Simulation summary

Calculations on La3SiI3 (I4_132, cubic) with r2SCAN+rVV10 yield a V/N of 36.0 Å³/atom.
In experiments on SrPd5 (P6/mmm), the volume is 18.66 Å³/atom (diffraction). Calculations on SrPd5 (P6/mmm, hexagonal) with r2SCAN+rVV10 yield a V/N of 18.3 Å³/atom.
Calculations on Sc3Si5 (P-62m, hexagonal) with r2SCAN+rVV10 yield a V/N of 16.6 Å³/atom.
With r2SCAN, we obtain for ZrFe4Al8 (I4/mmm, tetragonal) a V/N of 14.1 Å³/atom.
With PBEsol, we obtain for ThNi5P2 (Immm, orthorhombic) a V/N of 13.1 Å³/atom.
With r2SCAN, we obtain for LaNiO2(O2) (P-1) a V/N of 12.8 Å³/atom.
With optB86b-vdW, we obtain for Bi2Sn3Se6 (C2/m, monoclinic) (no spin) a V/N of 28.3 Å³/atom.
Calculations on Ti3SnC2 MAX phase with r2SCAN yield a V/N of 13.3 Å³/atom.
With r2SCAN, we obtain for Ta2Ni2Be15 (R-3m) a V/N of 9.0 Å³/atom.
With HSE06, we obtain for Ag3MnCl6 (P2_1/c, monoclinic) a V/N of 24.3 Å³/atom.
Calculations on Cs2MoI6 (Fm-3m, cubic) with r2SCAN+rVV10 yield a V/N of 41.2 Å³/atom.
With HSE06, we obtain for AlPSe2S2 (P222, orthorhombic) a V/N of 34.0 Å³/atom.
In the lab, P4O6S4 (I-4c2) shows a volume of 19.88 Å³/atom (diffraction). Calculations on P4O6S4 (I-4c2) with r2SCAN+D4 yield a V/N of 19.2 Å³/atom.
With r2SCAN, we obtain for Mg15Si (P-6m2, hexagonal) a V/N of 21.8 Å³/atom.
With r2SCAN, we obtain for Ni3CuN (Pm-3m) a V/N of 10.1 Å³/atom.
With r2SCAN, we obtain for ThTc2Si2 (I4/mmm) a V/N of 17.8 Å³/atom.
Experimentally, YH2 (Fm-3m) has a volume of 11.71 Å³/atom (diffraction). With r2SCAN, we obtain for δ-YH2 (Fm-3m, cubic) a V/N of 11.7 Å³/atom.
With r2SCAN, we obtain for Na2Li (P4/nmm, tetragonal) a V/N of 32.0 Å³/atom.
Calculations on GdZnSn (P63/mmc) with r2SCAN yield a V/N of 23.6 Å³/atom.
With r2SCAN+rVV10, we obtain for 1T-CrTe2 (P-3m1) a V/N of 26.0 Å³/atom.
With r2SCAN, we obtain for BiZrO4 (P-1, triclinic) a V/N of 13.3 Å³/atom.
As measured, MnTiO3 (R-3) has a volume of 10.89 Å³/atom (diffraction). With r2SCAN, we obtain for perovskite MnTiO3 a V/N of 10.2 Å³/atom.
Experiment gives Ta2VO6 (P42/mnm) a volume of 11.05 Å³/atom (diffraction). With r2SCAN, we obtain for trirutile Ta2VO6 a V/N of 11.5 Å³/atom.
Calculations on Sr6BiO8 (Fm-3m) with r2SCAN yield a V/N of 17.9 Å³/atom.